First-principles data

We ran OFR2 on nickelphosphide (trinickel phosphide) and found that its volume is 10.6 Å³/atom. As measured, Ni3P (I-4) has a volume of 10.98 Å³/atom (diffraction).
We ran r2SCAN on skutterudite CoAs3 (Im-3) and found that its formation energy is -0.29 eV/atom.
When rock-salt ytterbium monosulfide is calculated with vdW-DF3-opt2, the bulk modulus is 70 GPa. As measured, YbS (Fm-3m) has a bulk modulus of 72 GPa (powder, high-pressure X-ray diffraction).
We ran r2SCAN on cubic potassium manganese fluoride and found that its bulk modulus is 70 GPa. Measurements on it find a bulk modulus of 63.22 GPa (perovskite, single crystal, 298 K, isothermal, ultrasonic pulse).
When CrF3 (R-3c) is calculated with r2SCAN, the volume is 11.6 Å³/atom.
We ran r²SCAN+D3 on rock-salt sodium hydride and found that its formation energy is -0.32 eV/atom. Experimentally, it has a formation enthalpy of -56.3 kJ/mol (rock-salt, 298 K).
When β-K2SO4-type thallium selenate is calculated with r²SCAN, Reuss's bound, as under hydrostatic pressure, the bulk modulus is 24 GPa.
We ran r²SCANh on α-cerium dicarbide and found that its lattice constant a is 3.876 Å and its lattice constant c is 6.470 Å. Experiment gives it a = 3.878, c = 6.473 Å (tetragonal).
When YTe3 (yttrium tritelluride) (Cmcm) is calculated with rev-vdW-DF2, the lattice constant a is 4.321 Å, the lattice constant b is 25.609 Å and the lattice constant c is 4.329 Å.
We ran PBE0 on B2 TiCo and found that its volume is 13.7 Å³/atom.
When NaClO3 (sodium chlorate) (P213) is calculated with r²SCANh, the formation energy is -0.71 eV/atom. When it is measured, the formation enthalpy is -365.8 kJ/mol, or -0.7583 eV/atom (298 K).
When Re2Al (I4/mmm) is calculated with revPBE+D3, the formation energy is -0.29 eV/atom.